Q: What does DFT (LDA) give for tetragonal K2RbOBr (P4/mmm)?
A: The mean atomic volume is 27.3 Å3/atom.

Task: estimate the DFT (LDA) result for HfPbGe2O8 (Cmmm).
Answer: mean atomic volume 11.0 Å3/atom

Q: What does SevenNet-l3i5 (machine-learned potential) give for CaAg2S2 (P-3m1)?
A: The mean atomic volume is 21.2 Å3/atom.

Task: estimate the DFT (LDA) result for tetragonal ZrWIr6 (P4/mmm).
Answer: mean atomic volume 14.5 Å3/atom

Task: estimate the DFT (LDA) result for tetragonal Tl2HgSiSe4 (I-42m).
Answer: mean atomic volume 25.0 Å3/atom

Task: estimate the PET-OMAD-S+D3(BJ) (machine-learned potential) result for monoclinic Al4Sb3As (P21).
Answer: mean atomic volume 24.0 Å3/atom

Task: estimate the hybrid DFT (HSE06) result for ZnCd3S4 (Pm-3m).
Answer: mean atomic volume 19.4 Å3/atom

Experiment gives Sr3SiO (Pnma) a volume of 25.54 Å³/atom (diffraction).
Task: estimate the MACE-MPA-0 (machine-learned potential) result for orthorhombic Sr3SiO (Imma).
Answer: mean atomic volume 25.6 Å3/atom

Q: What does PET-OMAD-S+D3(BJ) (machine-learned potential) give for monoclinic Ag2HfBr4Cl2 (C2/m)?
A: The mean atomic volume is 25.1 Å3/atom.

Task: estimate the DFT (PBEsol) result for Zr2CAs (P63/mmc).
Answer: mean atomic volume 16.0 Å3/atom

Task: estimate the DFT (r2SCAN) result for tetragonal Y4NS3 (I4/mmm).
Answer: mean atomic volume 19.7 Å3/atom

Task: estimate the hybrid DFT (HSE06) result for monoclinic CsRbBi2S4 (C2).
Answer: mean atomic volume 36.8 Å3/atom

Task: estimate the optPBE-vdW result for cubic MnAl (Pm-3m) (-1.6% biaxial strain in the (110) plane).
Answer: mean atomic volume 12.6 Å3/atom

Task: estimate the DFT (PBEsol) result for D019 Ti3In.
Answer: mean atomic volume 17.5 Å3/atom

Q: What does PET-OMat-S (machine-learned potential) give for trigonal Nb3Al3Si2C4 (P-3m1)?
A: The mean atomic volume is 12.5 Å3/atom.

Task: estimate the MACE-MPA-0 (machine-learned potential) result for rhombohedral RbOsF6 (R-3m).
Answer: mean atomic volume 18.4 Å3/atom

In the lab, TaAl3 (I4/mmm) shows a volume of 15.75 Å³/atom (293 K, diffraction).
Q: What does MACE-MPA-0 (machine-learned potential) give for D022 TaAl3?
A: The mean atomic volume is 15.3 Å3/atom.

Q: What does DFT (r2SCAN) give for inverse perovskite La3InO (at 1.5 GPa)?
A: The mean atomic volume is 25.8 Å3/atom.

Task: estimate the hybrid DFT (HSE06) result for rhombohedral Sc4Ir2Au (R-3m).
Answer: mean atomic volume 19.2 Å3/atom

When unstrained WO3 (P4/nmm) is measured, the volume is 13.83 Å³/atom (diffraction).
Task: estimate the rev-vdW-DF2 result for tetragonal WO3 (P4/nmm) (-3.6% biaxial strain in the (100) plane) (remark: doubtful: the cell's symmetry or starting geometry may have kept it from a lower structure).
Answer: mean atomic volume 13.5 Å3/atom

Q: What does DFT (PBEsol) give for triclinic CaGeTe2 (P1)?
A: The mean atomic volume is 29.4 Å3/atom.

Task: estimate the PET-OMat-S (machine-learned potential) result for trigonal WSi5C6 (P3m1).
Answer: mean atomic volume 10.9 Å3/atom

Task: estimate the r²SCAN+D3(BJ)-ATM+SOC result for rhombohedral BeCdZn2Se4 (R3m).
Answer: mean atomic volume 22.5 Å3/atom

Task: estimate the r²SCAN+SOC result for In2BAl2Sb5 (Imm2).
Answer: mean atomic volume 29.0 Å3/atom

Q: What does hybrid DFT (HSE06) give for rhombohedral Sc3S2 (R-3m)?
A: The mean atomic volume is 19.4 Å3/atom.

Task: estimate the DFT (r2SCAN) result for tetragonal MnBeGeSiAs4 (I-4).
Answer: mean atomic volume 21.2 Å3/atom

In experiments on SrZnO2 (Pnma) at ambient pressure, the volume is 13.90 Å³/atom (diffraction).
Task: estimate the PET-OMAD-S (machine-learned potential) result for rhombohedral SrZnO2 (R-3m) (at 6 GPa).
Answer: mean atomic volume 16.9 Å3/atom

Q: What does AM05 give for Cs2H2SeS (Pm)?
A: The mean atomic volume is 33.3 Å3/atom.

Experimentally, Sc2Te3 (Fddd) has a volume of 29.41 Å³/atom (298 K, diffraction).
Q: What does DFT (r2SCAN) give for rhombohedral Sc2Te3 (R-3)?
A: The mean atomic volume is 30.6 Å3/atom.

Q: What does DFT (r2SCAN) give for tetragonal Ir3Ga (I4/mcm)?
A: The mean atomic volume is 14.3 Å3/atom.

In the lab, AlAs (F-43m) at ambient pressure shows a volume of 22.67 Å³/atom (diffraction).
Task: estimate the PET-OMAD-S (machine-learned potential) result for AlAs (at 6 GPa).
Answer: mean atomic volume 21.2 Å3/atom

Task: estimate the DFT (r2SCAN) result for hexagonal LiTaTe2 (P63/mmc).
Answer: mean atomic volume 22.8 Å3/atom